Q: What does DFT (LDA) give for rock-salt MgTe (+1% axial strain in the [001] direction)?
A: The volume per atom is 25 Å3/atom.
Experimentally, unstrained MgTe (P63mc) has a volume of 32.42 Å³/atom (diffraction).